First-principles data

- Mn2GeSe4 (space group I-42m, tetragonal): DFT (LDA) average volume per atom 23.2 Å^3/atom [measured: Mn2GeSe4 (Pnma): volume 23.35 Å³/atom (diffraction)]
- antiperovskite SnY3C: DFT (LDA) average volume per atom 22.0 Å^3/atom
- aluminum gallium vanadium oxide AlGaV2O8 (space group Cm, monoclinic): HSE12 (remark: doubtful) hole effective mass (harmonic mean over directions) 2.085 m_0
- indium tantalum sulfide In3TaS4 (space group I-43m, cubic): PET-OMat-S (machine-learned potential) average volume per atom 28.8 Å^3/atom
- Ta2AuMg intermetallic (space group P4/mmm, tetragonal), constrained to the Ta2AuAl lattice: WC density of states N(E) averaged over approximately E_F ± 0.2 eV 0.616 states/eV per atom, mean Fermi velocity ⟨v_F⟩ 5.069 10⁵ m/s
- CoPtNi2N (space group P4/mmm): vdW-DF-cx (remark: not the ground state; doubtful: it includes the strain energy of another functional's geometry) heat of formation -0.13 eV per atom
- half-Heusler TiIrAs (space group F-43m), +0.5% biaxial strain in the (001) plane: DFT (r2SCAN) computed E_g 1.06 eV
- magnesium lutetium nickel phosphide MgLuNi2P2 (space group P-3m1, trigonal), constrained to the MgLaNi2P2 lattice: HSEsol density of states N(E) averaged over approximately E_F ± 0.2 eV 0.446 states/eV per atom